Computed values

formula	symmetry	case	functional	remark	calculated band-gap energy [eV]	experiment
CdZn2S3	#9	4 GPa	DD-r²SCANH	-	3.55	-
HfFe4Pd	#216	-	HSE06	-	0.00	-
GaSb	#12	-	optB86b-vdW	-	0.00	GaSb (zincblende, F-43m): band gap = 0.75 eV (300 K, direct)
Si3Ge3N8	#9	-	HSE06	-	5.09	-
LuBiO3	#148	2 GPa	optB88-vdW	-	2.05	-
PbMg4SeTe4	#139	4 GPa	PBEsol0	-	1.48	-
Zr3SSe5	P3m1	at 1 GPa	rVV10	-	0.21	-
Cu2Ga2SSe3	#5	-	HSE06	-	1.57	CuGaS0.5Se1.5 (alloy, I-42d): band gap = 1.87 eV (experimental value quoted from Samanta)
WO3	#60	3 GPa	HSE06	doubtful: two programs disagree under PBEsol	2.88	WO3 (P21/c): band gap = 2.8 eV (n-type)
HfTi2GeO8	#10	-	r2SCAN	-	2.15	-
ScGa4N5	#119	-	r2SCAN	-	2.18	-
Mg3Hf2TiIr3Ga3	#44	-	HSE06	-	1.52	-
CaPdO3	#148	-	LDA	-	1.20	-
ScInAlN3	#156	biaxial ε∥ = -1%, (0001) plane	GW (G0W0@r²SCAN)	-	2.92	-
ZnTiF6	#225	biaxial ε∥ = +1.5%, (001) plane	PBEsol	-	4.42	-
alpha-CdIn2Se4	-	-	DD-r²SCANH	-	2.10	band gap = 1.51 eV (α, 300 K, indirect, absorption)
Mg4ZnSe5	#160	-	HSE06	-	2.99	-
PtAu2Al	#140	-	HSE06	-	0.00	-
CoSiO3	#51	-	r²SCAN+rVV10	-	1.13	-
Hf4S2Se5Te	#156	-	r2SCAN	-	0.00	-
LiAgS	#216	-	HSE06	-	1.04	-
Bi2Se3	#11	biaxial ε∥ = -3%, (100) plane	HSE06	-	1.56	unstrained Bi2Se3 (rhombohedral, R-3m): band gap = 0.3 eV (single crystal)
LaInTe2	#160	uniaxial ε_[11-20] = +2%, ε⊥ = 0	SCAN0	-	1.88	-
BeCd2ZnTe4	#160	biaxial ε∥ = +3%, (0001) plane	PBE0+SOC	-	2.18	-
Sn2Cd2SSe3	#160	at the lattice parameters of Sn2Ge2SSe3	PBEsol	doubtful: it relaxed to a cell whose proportions differ from the given one's by over 8%	0.00	-
Sc2TiN2	#166	-	r2SCAN	-	0.00	-
TaC	#189	-	optB86b-vdW	-	0.00	-
Cs2Na2Mg4SbAs3	#107	-	HSE06	-	1.48	-
Cd2Sn2P3Sb	C2	-	HSE06	-	0.77	-
Pb2CaSnTe4	P2/m	-	HSE06	-	0.79	-
SrRuO3	I4/mcm	+2% uniaxial strain along [001]	r2SCAN	-	0.00	unstrained SrRuO3 (Pnma): band gap = 0 eV (a metal, no gap)
Cd2GeO4	#12	-	HSE06	-	2.01	Cd2GeO4 (Pnma): band gap = 3.15 eV (powder, photoelectrolysis spectra)